Experiment gives Zn2TaN3 (alloy, P63mc) a band gap of 2.4 eV (film, UV-Vis absorption). Calculations on Zn2TaN3 (zinc tantalum nitride) (No. 36) with DD-RSH-CAM with spin-orbit coupling yield a computed band gap of 4.0 eV.

Calculations on Y3InO6 (R-3) with r²SCAN yield a volume of 14 Å³ per atom.

With r2SCAN+rVV10, we obtain for the (112) face of CaAg6Ge2 (calcium silver germanide) (No. 123) a surface energy of 1.0 J/m².

Calculations on TlIn5S6 (thallium indium sulfide) (No. 11) with HSE06 yield a least vertical distance from the electrons' band to the next, near its edge, in HSE06, up to 5 eV of 0.26 eV.